MnZn2O3 in Cm by SevenNet-l3i5 (machine-learned potential) => bulk modulus K 107 GPa
TaTi₂YO₈ in I4̄m2, no. 119 by MACE-MPA-0 (machine-learned potential) => bulk modulus K 187 GPa
Si₂GeO₆ in C222, no. 21, ε_[100] = +0.8%, uniaxial by rigid-ion Morse (force field) => cell volume per atom 14.9 Å^3/atom
HgAu₅SbO₆ in P3̄1c, no. 163 by GGA-PBE (remark: doubtful) => formation energy -0.29 eV atom⁻¹
Zr₃Si₃N₈ in R3̄m, no. 166, uniaxially strained by +1.5% along [112̄0], zero transverse strain by GGA-PBEsol => electron band mass 0.49 m_0
SnZnO₂ in P4mm, no. 99 by HSE06@PBE => calculated Eg 2.23 eV
Cr₂O₃ in R3̄c, no. 167, biaxial ε∥ = -1%, (101̄0) plane by GGA-PBEsol => electron band mass 2.20 m_0
NiCoPtSi₆ in P3m1, no. 156, external pressure of 4.5 GPa by r²SCAN => mean density of states in a window of roughly ±0.2 eV centred on EF 0.145 states/eV per atom
θ-Al2O3 in C2/m, -2% uniaxial strain along [001] by mBJ => electron band mass 0.43 m_0
Mg₂RbAsSe in I4̄m2, no. 119, biaxial ε∥ = -1%, (001) plane by PBEsol+D3 => E(ε) − E(0) 1.372 meV/atom, mean in-plane normal stress in the tension-positive convention -0.724 GPa
YSc4In3N8 in Pm by GGA-PBEsol => formation energy -1.18 eV atom⁻¹
AuK₂F₅ in Cmcm, no. 63 by PBE+D3(BJ) (remark: doubtful) => directional harmonic mean hole mass ⟨1/mh*⟩⁻¹ 2.982 m_0
CsCl-type AgLi in Pm-3m by GGA-PBEsol => cell volume per atom 15.2 Å^3/atom; vs lab value: volume = 15.90 Å³/atom (diffraction)
Ni₃CoGe₄ in R3, no. 146 by GGA-PBE => calculated Eg 0.00 eV
NbZrHfS₆ in P3m1, no. 156, biaxial ε∥ = +1.2%, (0001) plane by PBE+D3(BJ) => mean density of states in a window of roughly ±0.2 eV centred on EF 0.309 states/eV per atom, E(ε) − E(0) 2.904 meV/atom, mean in-plane normal stress in the tension-positive convention 1.978 GPa
Al₂LuLaO₆ in I4̄2m, no. 121, biaxial ε∥ = +2%, (001) plane by PBEsol0 => calculated smallest direct gap 6.210 eV
hexagonal CdTe, initialized in the wurtzite phase by GGA-PBEsol => cell volume per atom 34.2 Å^3/atom; vs lab value: CdTe (F-43m): volume = 34.01 Å³/atom (diffraction)
Ag₂NaSbTe₄ in I4̄2m, no. 121 by GGA-PBEsol => formation energy -0.12 eV atom⁻¹
TlGaTe2 in I4/mcm by LDA => formation energy -0.32 eV atom⁻¹
BiAgRbCsCl₆ in F4̄3m, no. 216 by r²SCAN => formation energy -1.55 eV atom⁻¹
CsRb3I2Br2 in I4/mmm by SevenNet-0 (machine-learned potential) => G_VRH 2.81 GPa, VRH Young's modulus 7.79 GPa, stiffness matrix element C11 24.88 GPa, stiffness matrix element C12 4.92 GPa, stiffness matrix element C13 4.62 GPa, stiffness matrix element C33 25.02 GPa
MnB₂ in P6/mmm, no. 191 by PW91 (remark: not the ground state) => cell volume per atom 7.6 Å^3/atom; vs lab value: volume = 7.93 Å³/atom (diffraction)
SnTiO2Se in Pmm2 by HSE03 => calculated Eg 0.00 eV
rocksalt LaP, biaxial ε∥ = -1.2%, (001) plane by PET-OMat-S (machine-learned potential) => lowest zone-center optical phonon frequency (negative if imaginary) 122.9 1/cm
Zn₂CdMgS₄ in P3m1, no. 156, biaxial ε∥ = +0.75%, (0001) plane by r²SCAN => directional harmonic mean hole mass ⟨1/mh*⟩⁻¹ 0.588 m_0, E(ε) − E(0) 0.907 meV/atom, mean in-plane normal stress in the tension-positive convention 0.879 GPa
Ga₄Ni₃ in C2/m, no. 12 by LDA => mean density of states in a window of roughly ±0.2 eV centred on EF 0.459 states/eV per atom
corundum-type In2O3 in R-3c, +1% biaxial strain in the (0001) plane by GGA-PBE (remark: without LO-TO splitting) => maximum zone-center phonon frequency (no LO-TO splitting) 554 1/cm; vs lab value: unstrained In2O3 (R-3c): highest zone-centre phonon = 590.3 cm⁻¹ (powder, room-temperature Raman scattering)
LaScFe4 in F-43m, +2% uniaxial strain along [001] by PET-OMat-S (machine-learned potential) => cell volume per atom 16.1 Å^3/atom
SnSi₅C₄Ge₂ in P3m1, no. 156, biaxial ε∥ = +1.5%, (101̄0) plane by LDA => calculated Eg 0.00 eV
NbHfC₂ in Imma, no. 74 by MACE-MPA-0 (machine-learned potential) => G_VRH 195.2 GPa, VRH Young's modulus 482.1 GPa, ω_max(Γ) of the simulation cell 717.6 1/cm, energy difference ΔE with respect to the P4/mmm ordered configuration -5.508 meV/atom, Poisson's ratio (Voigt–Reuss–Hill average) 0.235, vL (polycrystal) 7.406 km/s
Ga₃Sc₄BN₈ in Pm, no. 6 by GGA-PBE => electron band mass 0.34 m_0
VSrKO₄ in Pnma, no. 62, biaxial ε∥ = +1.5%, (100) plane by GGA-PBE => a-axis length 7.475 Å, unit-cell parameter b 6.018 Å, unit cell dimension c 10.23 Å, theoretical density 3.488 g/cc, nearest-neighbor distance averaged over all atoms 1.969 Å, shortest Sr nearest-neighbour distance 2.606 Å; vs lab value: VSrKO4 (Pnma): a = 7.4, b = 5.812, c = 9.961 Å (diffraction, on the paper's own axes)